1. monoclinic Sc3Se2S2 (space group C2/m): DFT (PBEsol) bulk modulus 68 GPa
2. Zr2N2S (space group P-3m1): HSE06 hybrid DFT calculated minimum direct energy gap 2.62 eV, calculated band gap with SOC 1.43 eV [experiment: Zr2N2S (P63/mmc): optical gap = 2.9 eV (film, nanostructure, 99 nm, ellipsometry)]
3. orthorhombic Si2Se (space group Cmcm): DFT (PBEsol) ρ 3.29 g/cm³, formation energy with respect to competing phases 54 meV/atom, density of states at the Fermi energy 0.05 per eV per atom
4. MgCd3S4 (space group Pmn21): r2SCAN+rVV10 enthalpy of formation -1.01 eV/atom
5. rhombohedral ordered LiCd0.5Zn0.5P (space group R3m), (11-20) face: r2SCAN meta-GGA E_surf 0.63 J/m²
6. rhombohedral Mo7Cr (space group R-3m): r2SCAN meta-GGA maximum on-site magnetic moment 1.87 μ_B, magnetisation μ0M 0.00 T, magnitude of the spin polarization at the Fermi level 0.00 %, energy by which FM order is favored over the best competing order -92 meV per magnetic atom
7. beta-Rb2C2O4: DD-r2SCANH with spin-orbit coupling excess of the smallest direct bandgap over the fundamental bandgap at the DD-r2SCANH level 0.00 eV
8. perovskite KZnF3 (space group Pm-3m), (210) face: r2SCAN+rVV10 E_surf 0.81 J/m²
9. orthorhombic SrLa2O4 (space group Pnma): r2SCAN meta-GGA modulus of rigidity (G) 43 GPa, E-modulus 112 GPa
10. ErPdPb (space group P-62m): r2SCAN meta-GGA ρ 12.06 g/cm³, formation energy with respect to competing phases -35 meV/atom, density of states at the Fermi energy 0.29 per eV per atom
11. monoclinic Hg2CdSe3 (space group Cc), (13-3) face: r2SCAN+rVV10 E_surf 0.36 J/m²
12. hematite (Fe2O3): r2SCAN meta-GGA volume 9.9 Å^3/atom [experiment: volume = 10.09 Å³/atom (diffraction)]
13. Sr2PtGe (space group Cmcm): r2SCAN+rVV10 modulus of rigidity (G) 24 GPa, E-modulus 63 GPa
14. Ruddlesden-Popper Ba2SnO4: DD-r2SCANH with spin-orbit coupling excess of the smallest direct bandgap over the fundamental bandgap at the DD-r2SCANH level 0.32 eV
15. orthorhombic MgRuB (space group Fddd): r2SCAN+rVV10 ρ 5.81 g/cm³, formation energy with respect to competing phases 39 meV/atom, cohesive energy Ec 5.19 eV/atom, density of states at the Fermi energy 0.22 per eV per atom
16. cubic Zr6PtSn (space group Pm-3), (201) face: r2SCAN meta-GGA E_surf 1.83 J/m²
17. hexagonal AgCuAl2O4 (space group P-6m2), (20-21) face: r2SCAN meta-GGA (remark: may be polar) E_surf 1.30 J/m²
18. Sc4Ni3Ir (space group Pmmm), (111) surface, no spin: r2SCAN meta-GGA work function 3.49 eV
19. rhombohedral BiScSe3 (space group R3m): the RPA on parting layers (on PBEsol's orbitals, with rev-vdW-DF2's spacing and relaxation) RPA interlayer binding energy 21.2 meV/Å²
20. Mg2Cu3Si (space group P63/mmc): r2SCAN meta-GGA ρ 5.29 g/cm³, formation energy with respect to competing phases -74 meV/atom, cohesive energy Ec 3.54 eV/atom, density of states at the Fermi energy 0.21 per eV per atom
21. monoclinic Ca2Ni6As5 (space group C2/m): r2SCAN meta-GGA ρ 6.70 g/cm³, formation energy with respect to competing phases 100 meV/atom, cohesive energy Ec 4.10 eV/atom, density of states at the Fermi energy 0.56 per eV per atom
22. cubic Sr4PbAs4 (space group P-43n): r2SCAN+rVV10 ρ 5.07 g/cm³, formation energy with respect to competing phases 83 meV/atom, cohesive energy Ec 3.65 eV/atom
23. orthorhombic Al5Sb3Te3 (space group Pmm2): an optimally tuned hybrid with spin-orbit coupling calculated band-gap energy 1.83 eV
24. LaC2IO6 (space group C2/c): evGW0 calculated band-gap energy 6.24 eV